Simulation summary

Within PBEsol, Co2P2Zr in P-3m1 (at a pressure of 1.5 GPa) (remark: without LO-TO splitting) is found to have a top zone-centre optical mode of 423 1/cm.
Within optB88-vdW, 3R-niobium disulfide (remark: without LO-TO splitting) is found to have a top zone-centre optical mode of 376 1/cm. As measured, it has a highest zone-centre phonon of 450 cm⁻¹ (3-layer polytype, Raman spectroscopy).
Within PET-OMAD-S (machine-learned potential), InSTe in Cmcm (at a pressure of 3 GPa) (remark: without LO-TO splitting) is found to have a top zone-centre optical mode of 254 1/cm.
InN4ScY2 in P4/mmm (+1.5% (001) biaxial strain) was studied in MACE-MPA-0 (machine-learned potential) (remark: without LO-TO splitting), where its top zone-centre optical mode equals 477 1/cm.
Within PBEsol, rock-salt MgSe in Fm-3m (-4.5% uniaxial strain along [111], other dimensions held) (remark: without LO-TO splitting) is found to have a top zone-centre optical mode of 217 1/cm.
Within HSE12, diplatinum silicide (Pt2Si) in I4/mmm (remark: without LO-TO splitting) is found to have a top zone-centre optical mode of 335 1/cm.
vanadium diselenide (VSe2) in Pbca was studied in PBEsol (remark: without LO-TO splitting), where its top zone-centre optical mode equals 266 1/cm.
Within r2SCAN, AlB4N4P in R3m (remark: without LO-TO splitting) is found to have a top zone-centre optical mode of 1156 1/cm.
Within MACE-MPA-0 (machine-learned potential), NaSe2Ti in I-4m2 (remark: without LO-TO splitting) is found to have a top zone-centre optical mode of 242 1/cm.
AgCl6Ta in R-3 (+1.5% (0001) biaxial strain) was studied in PET-OMAD-S+D3(BJ) (machine-learned potential) (remark: without LO-TO splitting), where its top zone-centre optical mode equals 372 1/cm.
Ni3Ti2 in C2/m was studied in r2SCAN (remark: without LO-TO splitting), where its top zone-centre optical mode equals 305 1/cm.
Within PET-OMat-S (machine-learned potential), T′-La2O4Pd (remark: without LO-TO splitting) is found to have a top zone-centre optical mode of 522 1/cm.
Within HSE06, MnOZr3 in Pm-3m (uniaxially strained by -2% along [110]) (remark: without LO-TO splitting) is found to have a top zone-centre optical mode of 532 1/cm.
lead telluride (PbTe) in P21/m (at a pressure of 1.5 GPa) was studied in r2SCAN (remark: without LO-TO splitting), where its top zone-centre optical mode equals 80 1/cm. As measured, PbTe (rocksalt, Fm-3m) at ambient pressure has a highest zone-centre phonon of 25.81 cm⁻¹ (single crystal, 100 K, inelastic neutron scattering).
Si in Ia-3 (at 3 GPa) was studied in PBEsol (remark: without LO-TO splitting), where its top zone-centre optical mode equals 480 1/cm. Experiment gives Si (diamond, Fd-3m) at ambient pressure a highest zone-centre phonon of 521 cm⁻¹ (Raman scattering).
CsCl-type cesium iodide (at a pressure of 1 GPa) was studied in LDA (remark: without LO-TO splitting), where its top zone-centre optical mode equals 78 1/cm. When CsI (Pm-3m) at ambient pressure is measured, the highest zone-centre phonon is 63.71 cm⁻¹ (measured phonon dispersion).
CsF6HfLi in P312 was studied in r2SCAN (remark: without LO-TO splitting), where its top zone-centre optical mode equals 588 1/cm.
NiPtSn2 in P-3m1 (in the unit cell of NiPtBi2) was studied in HSEsol (remark: without LO-TO splitting), where its top zone-centre optical mode equals 205 1/cm.
Within PET-OMat-S (machine-learned potential), CaYZn4 in F-43m (remark: without LO-TO splitting) is found to have a top zone-centre optical mode of 190 1/cm.
AgCdCsTe2 in I-4m2 was studied in PET-OMat-S+D3(BJ) (machine-learned potential) (remark: without LO-TO splitting), where its top zone-centre optical mode equals 140 1/cm.
silica (SiO2) in C2 was studied in r2SCAN (remark: without LO-TO splitting), where its top zone-centre optical mode equals 1206 1/cm. As measured, SiO2 (rutile (stishovite), P42/mnm) has a highest zone-centre phonon of 967 cm⁻¹ (Raman scattering).
B3N2P in I-4m2 was studied in GFN1-xTB (tight binding) (remark: without LO-TO splitting), where its top zone-centre optical mode equals 989 1/cm.
Ag2Rb2SeTe in P-6m2 was studied in MACE-MPA-0 (machine-learned potential) (remark: without LO-TO splitting), where its top zone-centre optical mode equals 155 1/cm.
Within PBEsol, RuIr7 in Fm-3m (remark: without LO-TO splitting) is found to have a top zone-centre optical mode of 208 1/cm.
Within MACE-MPA-0 (machine-learned potential), C4Ti4Zr in I4/m (remark: without LO-TO splitting) is found to have a top zone-centre optical mode of 640 1/cm.
Within r2SCAN, lanthanum orthoantimonate (LaSbO4) in C2/c (remark: without LO-TO splitting) is found to have a top zone-centre optical mode of 715 1/cm.
Within r2SCAN, chromium diarsenide (CrAs2) in C2/m (uniaxially strained by +3% along [001]) (remark: without LO-TO splitting) is found to have a top zone-centre optical mode of 353 1/cm.
BBaCu2P in I4mm was studied in PBEsol (remark: without LO-TO splitting), where its top zone-centre optical mode equals 458 1/cm.
Within EAM (force field), Au3Cu5 in Cmmm (+1.2% (001) biaxial strain) (remark: without LO-TO splitting) is found to have a top zone-centre optical mode of 220 1/cm.
Within CHGNet 0.3.0 (machine-learned potential), Br3Cl2In2Tl3 in Cm (+1.2% (001) biaxial strain) (remark: without LO-TO splitting) is found to have a top zone-centre optical mode of 110 1/cm.
Within r²SCAN+D3(BJ), AsBiSe in C2/m (remark: without LO-TO splitting) is found to have a top zone-centre optical mode of 224 1/cm.
Within PBEsol, Br6LaNaSr in P3 (remark: without LO-TO splitting) is found to have a top zone-centre optical mode of 145 1/cm.